compound, symmetry, case, method, mean atomic volume [A^3/atom], expt.
BAlNP, "Pmc21, no. 26", -, r2SCAN meta-GGA, 10.7, -
TlAlO2, "P63/mmc, no. 194", -, vdW-DF2, 14.4, TlAlO2 (R-3m): volume 14.90 Å³/atom (diffraction)
Zr3Ti6CN2, "C2/m, no. 12", -, AM05, 15.0, -
Ca3Ag, "Pm-3m, no. 221", -, vdW-DF3-opt1, 29.9, -
Pd5AuIn2, "I4/mmm, no. 139", -, optB88-vdW, 16.8, -
In2GaAsPSb, "Cm, no. 8", -, HSE06 hybrid DFT, 27.5, -
Cd2VO4, "C2/m, no. 12", -, MACE-MPA-0 (machine-learned potential), 14.0, -
LiZn2InO4, "I-42m, no. 121", -, r2SCAN meta-GGA, 12.3, -
Pd4Ga, Cmmm, -, r2SCAN+rVV10, 15.6, -
Mg2AlGa3O8, "Cm, no. 8", -, HSE06 hybrid DFT, 9.1, -
ZnCd2Al3Bi3S3, "Cm, no. 8", -, SevenNet-0 (machine-learned potential), 28.7, -
Lu2ScInO, "P4/mmm, no. 123", -, r2SCAN meta-GGA, 19.1, -
SrTiF5, "C2/c, no. 15", -, r2SCANh, 16.4, -
Pb4SnTe5, "R-3m, no. 166", -, DFT-LDA, 31.8, -
LaGeN2F, "Cmcm, no. 63", -, r2SCAN meta-GGA, 15.9, -
Mg3BN3, "P4/mmm, no. 123", under biaxial strain of -3% in the (001) plane, DFT-LDA, 10.0, unstrained Mg3BN3 (P63/mmc): volume 12.46 Å³/atom (diffraction)